Simulation summary

Compound	Symmetry	Case	Method	Volume [Å³ per atom]	experiment
elpasolite Cs2F6KY	-	-	r2SCAN	21.0	volume = 21.06 Å³/atom (diffraction)
Fe2MoO4	Imma	-	r²SCAN+U	11.7	-
HfZrCl8	P2	-	r²SCAN+rVV10	27.0	-
B6MgTi2	R-3m	-	PBE	8.9	-
CoFe4Li2O8	P1	-	r²SCAN+U	12.2	-
CsCeCuS3	Cmcm	-	PBE	27.6	-
BaCl5Fe	C2/c	-	r2SCAN	25.7	-
AlHfSc	P6_3/mmc	-	PBE	20.5	-
PbAuO2Br	Cmcm	-	r²SCANh	20.6	-
Al2B2BaO7	C2	-	r2SCAN	14.5	-
Li5N3Ti	Imm2	-	r2SCAN	9.4	-
Ru3Si2Y	P6/mmm	-	r2SCAN	16.0	-
At4ClCs5	Amm2	no spin	r²SCAN+rVV10	48.3	-
Fe3LiO8V2	C2/m	-	r²SCAN+U	10.3	-
tin monoxide	Pbca	-	PBE	22.3	SnO (P4/nmm): volume = 17.48 Å³/atom (diffraction)
CdP8Te	P2	-	r²SCAN+rVV10	23.6	-